DFT results

trigonal In3GaTe4 (No. 156)
functional: PET-OMAD-S+D3(BJ) (machine-learned potential)
K0: 31 GPa

hexagonal NaLiS (No. 194)
functional: PET-OMAD-S+D3(BJ) (machine-learned potential)
K0: 39 GPa

Ti2N2O (Cmc21)
functional: MACE-MPA-0 (machine-learned potential)
K0: 70 GPa

hexagonal InTe (No. 194)
functional: PBE+D3(BJ)
K0: 23 GPa
observed: InTe (I4/mcm): bulk modulus = 28.7 GPa (high-pressure diffraction)

rhombohedral Zr3W3Sb2 (No. 155)
functional: PET-MAD-S 1.6 (machine-learned potential)
K0: 151 GPa

TaV3C4 (Pm-3m)
functional: r²SCAN
K0: 320 GPa

orthorhombic VTiSi2 (No. 47)
functional: MACE-MPA-0 (machine-learned potential)
K0: 151 GPa

trigonal TiSSe (No. 156)
functional: PBE+D3(BJ)
K0: 42 GPa

monoclinic LaPb2TaO6 (No. 12)
functional: MACE-MPA-0 (machine-learned potential)
K0: 105 GPa

rhombohedral WNbCSi (No. 160)
functional: SevenNet-l3i5 (machine-learned potential)
K0: 186 GPa

tetragonal ScInN2 (No. 123)
functional: GGA-PBE
K0: 178 GPa

YSc2GaN4 (R-3m), R-3m order with 20% unlike pairs
functional: SevenNet-l3i5 (machine-learned potential)
K0: 183 GPa

cubic V3InN4 (No. 221)
functional: MACE-MPA-0 (machine-learned potential)
remark: not the ground state
K0: 221 GPa

cubic ScNiP (No. 216)
functional: r²SCAN
K0: 140 GPa

rutile MgF2 (No. 136)
functional: GGA-PBEsol
K0: 101 GPa
observed: bulk modulus = 97.1 GPa (rutile, single crystal, 298 K, isothermal, high-pressure X-ray diffraction)

orthorhombic CSi9 (No. 44)
functional: PET-OMAD-S (machine-learned potential)
K0: 99 GPa